DFT results

Compound & Space group & Case & Theory & Remark & Theoretical energy gap [eV] & measured \\
\hline
tetragonal zinc orthogermanate & #122 & lattice parameters set to Zn2SiO4 values & HSE & - & 4.14 & unstrained Zn2GeO4 (R-3): band gap = 4.68 eV \\
trigonal Ti5NbC3 & #157 & - & HSEsol & - & 0.00 & - \\
monoclinic ordered Sn0.25Ge0.375Si0.375 & #6 & - & AM05 & - & 0.00 & - \\
monoclinic HfMoTe4 & #3 & - & HSE & - & 0.00 & - \\
orthorhombic barium bromide iodide & #62 & - & HSE & - & 4.50 & band gap = 5.58 eV (measured exciton peak) \\
thorianite (thorium(IV) oxide) & - & ε_[111] = -0.75%, uniaxial & RS-DDH & - & 6.49 & unstrained ThO2 (fluorite (cubic), Fm-3m): band gap = 5.4 eV (single crystal, spectroscopic ellipsometry) \\
hexagonal LuLiO2 & #194 & - & HSE & - & 4.51 & - \\
Zr3TiSi4 & Cm & - & HSE & - & 0.00 & - \\
orthorhombic Ca5MgGe2O2 & #44 & - & GGA-PBEsol & - & 0.00 & - \\
tetragonal AuInS2 & #115 & - & HSEsol & - & 0.19 & - \\
rhombohedral Ti2CoIr3 & #166 & - & HSE & - & 0.00 & - \\
LaCo2GeP & I4mm & - & BLYP & - & 0.00 & - \\
monoclinic TlPS2Se2 & #5 & lattice parameters set to InPS2Se2 values & vdW-DF-C09 & - & 0.82 & - \\
alpha-titanium & #194 & ε_[0001] = -2%, uniaxial & MS-PBEl & - & 0.00 & unstrained Ti (P63/mmc): band gap = 0 eV (a metal, no gap) \\
monoclinic V2Se5 & #15 & - & HSE12s & doubtful & 0.83 & - \\
ZnSe & P42/mnm & - & PBE0 & - & 3.23 & ZnSe (F-43m): band gap = 2.67 eV (300 K, direct) \\
hexagonal Cr2GaB & #194 & - & HSE & - & 0.00 & - \\
Hf2AlB6 & P6/mmm & - & TM & - & 0.00 & - \\
tetragonal MgScAu2 & #123 & - & HSE & - & 0.00 & - \\
tetragonal ZrAl2Ga & #139 & lattice parameters set to ZrAl2Si values & HSE & - & 0.00 & - \\
trigonal Mg3Mn2HgSe6 & #156 & lattice parameters set to Mg3Mn2HgS6 values & r²SCAN & - & 0.98 & - \\
SrLa & P-6m2 & on the lattice of CaLa & HSE & - & 0.00 & - \\
CoS & P4/nmm & - & PBEsol+SOC & - & 0.00 & - \\
1T-hafnium(IV) sulfide & #164 & - & DD-r2SCANH & - & 2.10 & band gap = 2.02 eV (300 K, transmittance and thermoreflectance) \\
tetragonal B2NP & #115 & (110)-plane biaxial strain: +3%, cell clamped out of plane & HSE & - & 2.00 & - \\
HfO2 & P42/nmc & - & HSE & - & 6.36 & HfO2 (phase not stated): band gap = 5.8 eV \\
rhombohedral Sc3In2Al2N7 & #166 & (0001)-plane biaxial strain: +2%, cell clamped out of plane & PBE0 & - & 2.49 & - \\
rhombohedral magnesium carbodiimide & #166 & pressurized to 8 GPa & HSE06@PBE & - & 4.95 & - \\
YInGaAlSb4 & Pm & - & HSE & - & 0.86 & - \\
orthorhombic Tl2PdCl3Br & #38 & ε_[001] = -1.6%, uniaxial & DSH+SOC & - & 3.27 & - \\
In3Zn & Pm-3m & - & HISS+SOC & - & 0.00 & - \\
Y2PSb & P4/mmm & - & TM & - & 0.00 & - \\